| crystal | symmetry | system | measured | method | result |
|---|---|---|---|---|---|
| Mn6GaGe | P-6m2 | - | - | DFT (r2SCAN) | maximum atomic magnetic moment μ_max 3.69 μ_B; magnetization 0.61 T; abs((N_↑ − N_↓)/(N_↑ + N_↓)) at EF 32 %; energy change from FM to the most stable non-FM ordering -86 meV per magnetic atom |
| CdGaPS | R3m | - | - | a search for surface states (r2SCAN) | computed in-gap extent of unoccupied surface states below the bulk CBM 0.00 eV; computed intrusion of filled surface bands into the bulk gap 0.00 eV; computed portion of the bandgap spanned by surface states 0.00 eV |
| BaCu4As2 | R-3m | - | volume 18.09 Å³/atom (diffraction) | DFT-PBEsol | cell volume per atom 17 Å^3/atom |
| CoNiSi4 | P4/mmm | (1 1 2) facet, no spin | - | DFT (LDA) | work function 5.2 eV |